Computed values

At the r2SCAN level, HfGeO4 (I41md, No. 109) (remark: without LO-TO splitting) shows an ω_max(Γ) of 846 cm-1. At the PET-OMAD-S (machine-learned potential) level, Sr2CuWS6 (Fm-3m, No. 225) (remark: without LO-TO splitting) shows an ω_max(Γ) of 455 cm-1. At the PBE level, MgPb2TeO6 (Fm-3m, No. 225) (biaxially strained by +1% in the (001) plane, cell otherwise fixed) (remark: without LO-TO splitting) shows an ω_max(Γ) of 712 cm-1. As measured, unstrained MgPb2TeO6 (Fm-3m) has a highest zone-centre phonon of 761 cm⁻¹ (powder, Raman). According to LDA, SnO2 (C2221, No. 20) (remark: without LO-TO splitting) has an ω_max(Γ) of 934 cm-1. As measured, SnO2 (rutile, P42/mnm) has a highest zone-centre phonon of 782 cm⁻¹ (single crystal, B2g, Raman active). At the MACE-MPA-0+D3(BJ) (machine-learned potential) level, Ga2TeS (P-6m2) (remark: without LO-TO splitting) shows an ω_max(Γ) of 292 cm-1. At the PBEsol level, Rb2PtI6 (Fm-3m, No. 225) (ε_biax = -1.5% in the (001) plane) (remark: doubtful: the smearing may have much effect on the result; without LO-TO splitting) shows an ω_max(Γ) of 185 cm-1. According to PBE+D3(BJ), InGaN2 (P-4m2, No. 115) (remark: without LO-TO splitting) has an ω_max(Γ) of 606 cm-1. According to PBE, PbZnSeTe (R3m) (on the lattice of PbSnSeTe) (remark: without LO-TO splitting) has an ω_max(Γ) of 160 cm-1. At the Tersoff (force field) level, GeSi7 (Pm, No. 6) (uniaxial [001] strain of +2.4%) (remark: without LO-TO splitting) shows an ω_max(Γ) of 525 cm-1. According to PET-MAD-S 1.6 (machine-learned potential), Ga5Al2N7 (R-3m) (remark: without LO-TO splitting) has an ω_max(Γ) of 749 cm-1. According to SevenNet-l3i5 (machine-learned potential), Cu2ClBr (P3m1) (remark: without LO-TO splitting) has an ω_max(Γ) of 215 cm-1. According to PET-OMat-S (machine-learned potential), a two-dimensional structure of WMoS4 (biaxially strained in plane by +4%) (remark: without LO-TO splitting) has an ω_max(Γ) of 427 cm-1. At the PBEsol level, GeSc2SeTe3 (Imm2) (remark: without LO-TO splitting) shows an ω_max(Γ) of 232 cm-1. According to PBEsol, YP (Fm-3m, No. 225) (remark: without LO-TO splitting) has an ω_max(Γ) of 257 cm-1. According to PBE, In2AlP2Sb (I-4m2, No. 119) (remark: without LO-TO splitting) has an ω_max(Γ) of 363 cm-1. According to PBE+D3(BJ), NbWS4 (P-6m2, No. 187) (ε_biax = +4.5% in the (0001) plane) (remark: without LO-TO splitting) has an ω_max(Γ) of 405 cm-1.